Computed values

Formula; Method; Mean atomic volume [Å³/atom]; experimental value
gupeiite (triiron silicide); AM05; 10.5; volume = 11.24 Å³/atom (diffraction)